With HSE06@PBE, we obtain for a freestanding sheet of PbBr2 in P3m1 (2L) an electron affinity χ of 4.02 eV.
With vdW-DF-C09, we obtain for a freestanding sheet of MoWS4 in C2/m (1L) an electron affinity χ of 4.08 eV.
Calculations on a freestanding sheet of Ga2SeS in P-3m1 (1L) with PBE+D3(BJ) (remark: doubtful) yield an electron affinity χ of 3.90 eV.
Calculations on a freestanding sheet of In2SeS in P3m1 (2L) with revPBE+D3(BJ) yield an electron affinity χ of 4.16 eV.
In the lab, TiO2 (rutile, P42/mnm) shows an electron affinity of 4 eV (single crystal, vacuum-reduced n-type, derived using Au work function 4.9 eV, Au Schottky barrier height). Calculations on a (110) slab of rutile TiO2 in P42/mnm (13.0 Å thick layer) with r2SCANh yield an electron affinity χ of 4.93 eV.
With DFT (PBEsol), we obtain for a (11-20) slab of SnSi3 in P3m1 (film thickness: 8.0 Å, termination: H) an electron affinity χ of 3.24 eV.
With DFT (PBE), we obtain for a (100) slab of In2S2Se in C2 (4.9 Å thick layer) an electron affinity χ of 5.26 eV.
Calculations on a (11-20) slab of AlBN2 in P3m1 (5.7 Å thick layer) with DFT (PBE) yield an electron affinity χ of 2.76 eV.
With DFT (r2SCAN), we obtain for a freestanding sheet of MoPBr (remark: doubtful) an electron affinity χ of 3.22 eV.
Calculations on a sheet of SnGeSe2 in P21/m (4 layers) with DFT-LDA yield an electron affinity χ of 4.34 eV.
With DFT-LDA, we obtain for a freestanding sheet of Bi3SbTe6 in Pm (1L) an electron affinity χ of 4.56 eV.
Calculations on a (110) slab of tetragonal LaVO4 in I41/amd (5.3 Å thick layer) with DFT (PBEsol) yield an electron affinity χ of 3.86 eV.
With DFT (PBE), we obtain for a thin film exposing the (100) face of SiO2 (thickness of about 8 Å, with substitution of the outermost O by Se) an electron affinity χ of 2.34 eV.
In the lab, SnO2 (P42/mnm) shows an electron affinity of 4.9 eV. Calculations on a (001) slab of rutile SnO2 in P42/mnm (6.4 Å thick layer) with DFT (PBEsol) yield an electron affinity χ of 6.11 eV.
With rev-vdW-DF2, we obtain for a freestanding sheet of PtS2 in P-3m1 (2L) an electron affinity χ of 4.81 eV.
In the lab, NaCl (Fm-3m) shows an electron affinity of 0.8 eV (published photoelectric threshold minus luminescence-excitation gap). Calculations on the (110) surface of rock-salt NaCl in Fm-3m (9.9 Å film) with r2SCAN+D3(BJ) yield an electron affinity χ of 1.40 eV.